SrCu2SiAs (I4mm) / PET-OMAD-S (machine-learned potential) / bulk modulus K: 82 GPa
ordered Hg0.25Zn0.75S0.5Se0.5 (Pm) / r2SCAN (remark: without LO-TO splitting) / highest optical phonon frequency at Γ: 319 1/cm
CaMn2P2 (P-3m1), -1.5% uniaxial strain along [0001] / HSE06 (remark: doubtful) / wavenumber of the lowest-lying optical phonon at the Brillouin zone centre (negative if imaginary): 125.9 1/cm
MgPtCuIn (F-43m) / MS2 / DOS within ~0.2 eV of E_F: 0.292 states/eV per atom / Fermi velocity averaged over the Fermi surface: 11.37 10⁵ m/s
LaPdCuZn (R3m), -3.6% biaxial strain in the (11-20) plane / r2SCAN / perpendicular strain ε_⊥ along the (11-20) normal: 3.373 %
Sc2HfTe4 (Cmmm), biaxially strained by -1% in the (001) plane / SevenNet-0 (machine-learned potential) / mean atomic volume: 28 A^3/atom
Rh2PtCu3 (Amm2), shear strain of +2.25% between the [100] and [010] directions / r2SCAN / avg. NN distance r_NN: 2.574 Å / shortest Pt–neighbor distance in the first coordination shell: 2.630 Å / distance from Pt to its farthest first-shell neighbor: 2.710 Å
Ni2PdIn (P4/mmm) / SCAN / mean atomic volume: 14 A^3/atom
Ti2Cr2C3 (C2/m) / PBEsol / bulk modulus K: 224 GPa
Tl2HfBr6 (thallium hafnium bromide) (C2/m) / r2SCAN (remark: without LO-TO splitting) / highest optical phonon frequency at Γ: 204 1/cm
ordered GaInTe2.5Se0.5 (Cm) / r²SCAN+D4+SOC / CBM effective mass: 0.12 m₀
Cs3TaS4 (I-43m) / r2SCAN / mean atomic volume: 38 A^3/atom; vs measured: Cs3TaS4 (Pnma): volume 35.46 Å³/atom (153 K, diffraction)
W8NbMo (P-1), -4.5% biaxial strain in the (001) plane / HSE12s+SOC / calculated band gap: 0.0 eV
CdZn6O7 (R3m) / GAM (remark: doubtful: it includes the strain energy of another functional's geometry) / formation energy per atom: -1.2 eV per atom
ordered Si0.5Ge0.5O2 (P1) / r²SCAN+D3(BJ)-ATM / average high-frequency dielectric constant: 2.353 / mean long-wavelength refractive index: 1.534
Ga2AlNP2 (I-4m2), +1.5% uniaxial strain along [001] / r2SCAN / a: 3.631 Å / unit cell dimension c: 15.59 Å / crystallographic density D_x: 3.916 g/cm³ / avg. NN distance r_NN: 2.198 Å / shortest P–neighbor distance in the first coordination shell: 2.317 Å / distance from P to its farthest first-shell neighbor: 2.322 Å
K2PbF2Cl2 (I4/mmm) / AM05 (remark: doubtful: it includes the strain energy of another functional's geometry) / formation energy per atom: -2.1 eV per atom
ScCu2InO4 (P-3m1) / r2SCAN / mean atomic volume: 13 A^3/atom
TiNi6Si4 (P-6m2) / PET-OMat-S (machine-learned potential) / wavenumber of the lowest-lying optical phonon at the Brillouin zone centre (negative if imaginary): 130.5 1/cm
TiRuAgPt (Pmmm) / AM05 / formation energy per atom: -0.3 eV per atom
Bi2S2Te (C2/m) / r²SCAN+D3(BJ) / CBM effective mass: 0.19 m₀
ZnSe (zinc(II) selenide) (P3m1), biaxially strained by +3% in the (0001) plane / r2SCAN / mean atomic volume: 24 A^3/atom; vs measured: unstrained ZnSe (F-43m): volume 22.76 Å³/atom (diffraction)
K3GaP2O8 (C2/m) / MACE-MPA-0 (machine-learned potential) (remark: without LO-TO splitting) / highest optical phonon frequency at Γ: 1076 1/cm
A15 Nb3Ge (Pm-3n), +3% uniaxial strain along [001], other dimensions held / HISS+SOC / DOS within ~0.2 eV of E_F: 0.772 states/eV per atom